Pb2CdO2I2 (C2/m) was studied in r2SCAN+rVV10, where its formation enthalpy equals -1.22 eV/atom.
VReFe4 (F-43m) (+2% biaxial (001) strain at constant perpendicular cell length) was studied in GGA-PBEsol, where its strain energy per atom equals 17.31 meV/atom and its mean in-plane stress σ∥ (positive = tensile) equals 10.94 GPa.
Within PBEsol+DMFT, Zr6CuSn (Pm-3) (under uniaxial strain of -1% in the [111] direction) is found to have a long-time d-shell moment in the paramagnet (maximum over sites) of 0.000 μ_B, a maximum equal-time d-shell moment of 0.444 μ_B and a mass enhancement factor of 1.000.
Within HSE, PbGe2Si5 (Pmm2) (external pressure of 8 GPa) is found to have a theoretical direct band gap of 0.551 eV.
Within r²SCAN, Mn4Rh4CuIr3Si4 (P-43m) is found to have an electronic DOS in a window of about ±0.4 eV centered on the Fermi energy of 0.307 states/eV per atom, a spin polarization near the Fermi level of 41.82 % and a maximum atom-resolved spin moment of 3.828 μ_B.
Within PBEsol+SOC, YCuNiGe2 (I-4m2) is found to have an electronic DOS in a window of about ±0.2 eV centered on the Fermi energy of 0.387 states/eV per atom.
SrB2S4 (Cccm) was studied in GGA-PBEsol, where its theoretical direct band gap equals 2.332 eV.
Within GGA-PBEsol, NiPbH6 (R-3m) ((10-10) in-plane biaxial strain of +2.4%) is found to have a strain energy per atom of 2.475 meV/atom and a mean in-plane stress σ∥ (positive = tensile) of 1.969 GPa.
Bi2Sb2STe5 (P2/m) (+1.5% biaxial strain in the (001) plane) was studied in HSE06+D3, where its atomic volume equals 32.3 Å3/atom.
YMnNi4 (F-43m) was studied in r2SCAN+rVV10, where its electronic DOS in a window of about ±0.2 eV centered on the Fermi energy equals 0.706 states/eV per atom, its spin polarization near the Fermi level equals -66.10 % and its maximum atom-resolved spin moment equals 4.081 μ_B.
Sr4Hf3O10 (I4/mmm) (external pressure of 5 GPa) was studied in rSCAN, where its average electron effective mass equals 0.50 mₑ.
Within GGA-PBEsol, pyrochlore-type La2Zr2O7 ((111) in-plane biaxial strain of -1.2%) is found to have an atomic volume of 13.9 Å3/atom. Experiment gives unstrained La2Zr2O7 (Fd-3m) a volume of 14.35 Å³/atom (diffraction).
Ti6VAl5 (P2/m) was studied in MACE-MPA-0 (machine-learned potential), where its formation enthalpy equals -0.33 eV/atom.
Sc4SnAsTe2 (P2/m) (in the Sc4GeAsTe2 lattice) was studied in HSE, where its bulk modulus K equals 87 GPa.
Sr3Sc2Cu2O5Se2 (I4/mmm) was studied in N12 (remark: doubtful: it includes the strain energy of another functional's geometry), where its formation enthalpy equals -2.32 eV/atom.
PbMg2As2O8 (R-3) was studied in SevenNet-0 (machine-learned potential), where its lowest zone-centre optic mode frequency (negative when imaginary) equals -85.29 cm-1.
Within SevenNet-l3i5 (machine-learned potential), In3Ga4P4As3 (R3m) (-1.5% biaxial strain in the (0001) plane) is found to have an atomic volume of 24.0 Å3/atom.
Within PBEsol+DMFT, Ti2Br3ClI2 (Pm) is found to have a long-time d-shell moment in the paramagnet (maximum over sites) of 0.599 μ_B, a maximum equal-time d-shell moment of 1.482 μ_B and a mass enhancement factor of 1.701.
Within SCAN, Ti4SnC2Se (P-6m2) (at 10 GPa) is found to have an electronic DOS in a window of about ±0.2 eV centered on the Fermi energy of 0.397 states/eV per atom.
MgLiP (P4/nmm) was studied in PET-OMat-S (machine-learned potential), where its c44 equals 57.68 GPa, its VRH Poisson's ratio equals 0.193, its polycrystalline longitudinal sound velocity equals 7.465 km/s, its speed of sound (shear waves, polycrystal) equals 4.604 km/s and its elastic-constant Debye temperature TD equals 600.2 K.
ZrTa3C4 (Pm-3m) (in the Ta3MoC4 lattice) was studied in TM, where its electronic DOS in a window of about ±0.2 eV centered on the Fermi energy equals 0.270 states/eV per atom.
Within HSE, Pb2Sn2AsSb3 (C2/m) is found to have a theoretical energy gap of 0.00 eV.
Within GGA-PBEsol, chalcopyrite CuAlS2 (I-42d) (+1% biaxial (001) strain at constant perpendicular cell length) is found to have a theoretical direct band gap of 1.646 eV. In the lab, unstrained CuAlS2 (chalcopyrite, I-42d) shows a band gap of 3.5 eV.
Within PBEsol+DMFT, SrPdPt2O6 (Cmmm) is found to have a theoretical energy gap of 0.61 eV.